Simulation summary

iron germanide Fe3Ge in Fm-3m, uniaxially strained by +2.4% along [111], zero transverse strain by HSE06 -> lowest optical phonon at the zone centre (negative if imaginary) 162.2 cm⁻¹
rutile-type ruthenium dioxide, under biaxial strain of -1.5% in the (001) plane by GFN1-xTB (tight binding) -> volume 10 Å³/atom; vs measured: unstrained RuO2 (P42/mnm): volume = 10.46 Å³/atom (diffraction)
MgAu2AgAl2 in P-3m1 by PBEsol -> volume 17 Å³/atom
molybdenum monoarsenide in P-6m2, uniaxially strained by -3% along [0001], zero transverse strain by r2SCAN -> resistivity from phonons at 300 K (in the basal plane) 14.39 μΩ cm, resistivity from phonons at 300 K (along c) 10.58 μΩ cm, electron-phonon coupling constant λ 0.244, electrons' mean free path at 300 K 9.723 nm
barium calcium gallium oxide BaCaGa4O8 in Imm2, pressure: 20 GPa by r2SCAN (remark: without LO-TO splitting) -> top optical phonon 855 cm-1
HfPdAuGa in F-43m by r2SCAN+rVV10 -> energy of formation -0.6 eV/atom
La2AgCu in P4/mmm by r2SCAN -> lowest optical phonon at the zone centre (negative if imaginary) 62.40 cm⁻¹
zirconium carbide Zr6C5 in C2/m by MACE-MPA-0 (machine-learned potential) -> energy of formation -0.9 eV/atom
lead germanide Pb2Ge3 in C2/m by r2SCAN -> density of states within about 0.2 eV of the Fermi level 0.141 states/eV per atom
Ru3Zn in I4/mmm by HISS+SOC -> calculated band gap 0.0 eV
Ti in P6/mmm, +1.2% uniaxial strain along [1-100] by HSE06 (remark: without LO-TO splitting) -> top optical phonon 250 cm-1
ZrPb in Cmcm by HSE06 -> lowest optical phonon at the zone centre (negative if imaginary) 18.86 cm⁻¹
CaAuLi intermetallic in Imm2 by r2SCAN -> volume 22 Å³/atom
Ca2ZnNi2 in Immm, -0.8% biaxial strain in the (100) plane by HSE06 -> calculated band gap 0.0 eV
SnCdCu2SeTe3 in Cm, ε_[010] = +3%, uniaxial by PBEsol (remark: without LO-TO splitting) -> top optical phonon 200 cm-1
TaNiGa intermetallic in F-43m, under biaxial strain of -2% in the (001) plane by B1WC -> volume 15 Å³/atom
Mo3IrPt2 intermetallic in P4/mmm by r2SCAN -> resistivity times mean free path, ρλ (along c) 20.00 10⁻¹⁶ Ω m²
AuCuAg2Cs4Te4 in Imm2 by HSE12s -> hole mass (harmonic mean over directions) 0.198 m_e, energy of mixing from Cs2AgAuTe2 and Cs2AgCuTe2 in the P-6m2 structure -2.730 meV/atom
MoTa2W3 intermetallic in P-3m1 by SCAN+rVV10 -> density of states within about 0.2 eV of the Fermi level 0.421 states/eV per atom
SiGe9 in I-4m2, ε_[110] = +1.6%, uniaxial by GFN1-xTB (tight binding) -> energy relative to the unstrained cell 1.390 meV/atom, uniaxial stress, positive in tension 1.178 GPa
Ba2SiGeSe6 in C2 by LDA -> volume 27 Å³/atom
NbAu4 in I4/m by r2SCAN -> lowest optical phonon at the zone centre (negative if imaginary) 76.97 cm⁻¹
MgIn2SnAs4 in I-42m, at 0.5 GPa by HSE06 -> calculated smallest direct gap 0.894 eV
Al3CuP2S2 in P-4m2 by PET-OMat-S (machine-learned potential) -> volume 20 Å³/atom
CaIr2Al3 in P4/mmm by PBEsol -> lowest optical phonon at the zone centre (negative if imaginary) 79.10 cm⁻¹
CsRbCd2P2 in P4mm, -1.6% biaxial strain in the (001) plane by rev-vdW-DF2 -> energy relative to the unstrained cell 2.881 meV/atom, mean in-plane stress, positive in tension -1.020 GPa
sodium cadmium gallium selenide NaCd2GaSe4 in I-4 by r2SCAN -> hole mass (harmonic mean over directions) 0.441 m_e
CaYPt2 intermetallic in P4/mmm by optB88-vdW -> density of states within about 0.2 eV of the Fermi level 0.433 states/eV per atom, mean Fermi velocity 6.839 10⁵ m/s
AgZn2GaS4 in I-42m by PBEsol -> bulk modulus 76 GPa
lanthanum indium selenide LaInSe2 in R3m by PBEsol -> lowest optical phonon at the zone centre (negative if imaginary) 45.88 cm⁻¹
magnesium tungsten selenide MgWSe4 in P2/c by HSE06 -> calculated band gap 0.0 eV
HfAgSn2 in P4/mmm by PBEsol -> elastic constant C13 80.35 GPa, elastic constant C33 143.6 GPa, elastic constant C44 32.22 GPa, Drude plasma energy (mean over directions) 5.614 eV, Drude plasma energy (in the basal plane) 5.633 eV, Drude plasma energy (along c) 5.575 eV